Calculated properties

- AlB3P4 in P-43m, +1.5% uniaxial strain along [111]: PW91 me* 0.38 m0
- PbSi2C3 in P3m1: HSE06 (remark: doubtful: the pseudopotential, basis or grid may have caused an error) calculated band gap Eg 1.1 eV
- tetragonal LaC2 in I4/mmm: r²SCAN lowest zone-center optical phonon frequency (negative if imaginary) 282.1 cm⁻¹
- FeCo2Si6 in P-3m1: PET-OMat-S (machine-learned potential) atomic volume 13 Å³ per atom
- Cu2ZnSnS4 in I-4: MACE-MPA-0 (machine-learned potential) atomic volume 20 Å³ per atom [experiment: volume 20.02 Å³/atom (293 K, diffraction)]
- HgBe3S2Se2 in Pmm2, +1% biaxial strain in the (010) plane: r2SCAN+SOC calculated minimum direct band gap 1.875 eV
- HfSiC2 in P3m1: PW91 atomic volume 13 Å³ per atom
- Tm5Cr2Si2 in Cmce: PBE formation energy -0.1 eV atom⁻¹
- HfNb2TiO8 in Pm: AM05 average DOS within approximately ±0.4 eV of the Fermi level 0.448 states/eV per atom
- SnGeSeTe in R3m, +2.25% shear strain between [0001] and [1-100]: PBE me* 0.20 m0
- hcp platinum in P63/mmc: PBEsol atomic volume 15 Å³ per atom [experiment: Pt (Fm-3m): volume 15.09 Å³/atom (diffraction)]
- MnNiSb2 in P-3m1: SevenNet-l3i5 (machine-learned potential) (remark: not the ground state) formation energy -0.1 eV atom⁻¹
- ordered MoS1.5Se0.5 in P3m1, -1.5% biaxial strain in the (0001) plane: GFN1-xTB (tight binding) (remark: doubtful: it relaxed to a cell whose proportions differ from the given one's by over 8%) me* 0.85 m0
- SrCd3F8 in Pm-3m, at 4 GPa: PET-OMat-S (machine-learned potential) atomic volume 14 Å³ per atom
- Hf3VSSe7, 2D slab: BLYP average DOS within approximately ±0.2 eV of the Fermi level 0.432 states/eV per atom, spin polarisation near the Fermi level 80.05 %, largest local spin magnetic moment μ_spin 1.154 μB
- ordered Cd0.2Zn0.8S in R3m: SevenNet-l3i5+D3(BJ) (machine-learned potential) C44 20.29 GPa
- Li3Ga in Fm-3m: PBE atomic volume 16 Å³ per atom
- 8H-zinc sulfide, +1.2% biaxial strain in the (0001) plane: HSE06@PBE calculated band gap Eg 3.2 eV [experiment: unstrained ZnS (8H, P63mc): band gap 3.83 eV]
- Mn2AuZn in P4/mmm: WC (remark: not the ground state) magnetization M 1.9 μ_B/atom
- ZrMoSiGe in P4/mmm: PBEsol average DOS within approximately ±0.2 eV of the Fermi level 0.699 states/eV per atom
- ordered Nb0.75Ta0.25O2 in Cmmm: r²SCAN atomic volume 12 Å³ per atom
- vacancy-ordered double perovskite potassium hexaiodoplatinate in Fm-3m: TPSS atomic volume 41 Å³ per atom [experiment: K2PtI6 (P4/mnc): volume 37.90 Å³/atom (diffraction)]
- Sn6S5Se in Amm2, at 1 GPa: HSE06 calculated band gap Eg 0.3 eV
- Ge2PBr, 2D slab, -2% biaxial strain in its plane: LDA (remark: doubtful) me* 0.87 m0